Computed values

| compound | space group | system | method | remark | ω_max(Γ) [1/cm] | experiment |
|---|---|---|---|---|---|---|
| B2 TaMo | - | - | PBEsol | without LO-TO splitting | 230 | - |
| Mg2SnPF3 | P4/mmm, #123 | - | SevenNet-l3i5 (machine-learned potential) | without LO-TO splitting | 493 | - |
| Pd3Pt3GeSi2 | P-6, #174 | - | MACE-MPA-0 (machine-learned potential) | without LO-TO splitting | 335 | - |
| Pb2HfZrO6 | P4/mmm | - | SevenNet-0 (machine-learned potential) | without LO-TO splitting | 737 | - |
| Fe3PtNi2 | C2/m, #12 | - | PET-OMat-S (machine-learned potential) | without LO-TO splitting | 260 | - |
| Ga4PAs2Sb | Pm, #6 | with the lattice vectors of In4PAs2Sb | PET-MAD-S 1.6 (machine-learned potential) | without LO-TO splitting | 260 | - |
| KCd4P3 | R-3m, #166 | (0001)-plane biaxial strain: -1.5% | PET-OMAD-S (machine-learned potential) | without LO-TO splitting | 281 | - |
| CuAu-I-type GaAs0.5Sb0.5 | - | (001)-plane biaxial strain: -1.2% | LDA | without LO-TO splitting | 250 | - |
| anti-Ruddlesden-Popper Sr4Sb2O | I4/mmm, #139 | shear strain of +4.5% between the [100] and [001] directions | PBEsol | without LO-TO splitting | 302 | - |
| alpha-LiAlO2 | R-3m | +1% biaxial strain in the (0001) plane, other dimensions held | rigid-ion Morse (force field) | without LO-TO splitting | 832 | - |
| Sr2HfSnO6 | I4/m, #87 | - | MACE-MPA-0 (machine-learned potential) | without LO-TO splitting | 744 | - |
| Fe9CoPtPd | Pm, #6 | - | EAM (force field) | without LO-TO splitting | 315 | - |
| rock-salt ScN | Fm-3m | - | r2SCAN | without LO-TO splitting | 306 | ScN (Fm-3m): highest zone-centre phonon 340.7 cm⁻¹ (film, spectroscopic ellipsometry) |
| zinc germanium nitride | R3m, #160 | - | PW91 | without LO-TO splitting | 746 | ZnGeN2 (Pna21): highest zone-centre phonon 785.9 cm⁻¹ (single crystal, polarized micro-Raman) |
| alpha-tin | Fd-3m, #227 | - | PBE | without LO-TO splitting | 173 | Sn (diamond cubic (alpha-Sn), Fd-3m): highest zone-centre phonon 198 cm⁻¹ (film, 300 K, Raman spectroscopy) |
| YAu4In | F-43m | - | PET-OMat-S (machine-learned potential) | without LO-TO splitting | 202 | - |
| TiNi6Ge3Si3 | P-6m2, #187 | - | PET-OMat-S (machine-learned potential) | without LO-TO splitting | 412 | - |
| Y2ScGaN4 | P2/m, #10 | - | r2SCAN | without LO-TO splitting | 631 | - |
| MgZnH2F2 | Cmmm, #65 | - | PET-MAD-S 1.6+D3(BJ) (machine-learned potential) | without LO-TO splitting | 1476 | - |
| TlKAs2F12 | P-1, #2 | - | PET-MAD-S 1.6 (machine-learned potential) | without LO-TO splitting | 726 | - |
| InAlAsSb | R3m, #160 | -1.5% axial strain in the [0001] direction | PET-OMAD-S (machine-learned potential) | without LO-TO splitting | 347 | - |
| ordered W0.75Mo0.25S3 | P4/mmm, #123 | - | PET-MAD-S 1.6 (machine-learned potential) | without LO-TO splitting | 472 | - |
| Sn2P | I41/amd | - | PBE+D3(BJ) | without LO-TO splitting | 246 | - |
| hcp yttrium | - | - | PBEsol | without LO-TO splitting | 157 | - |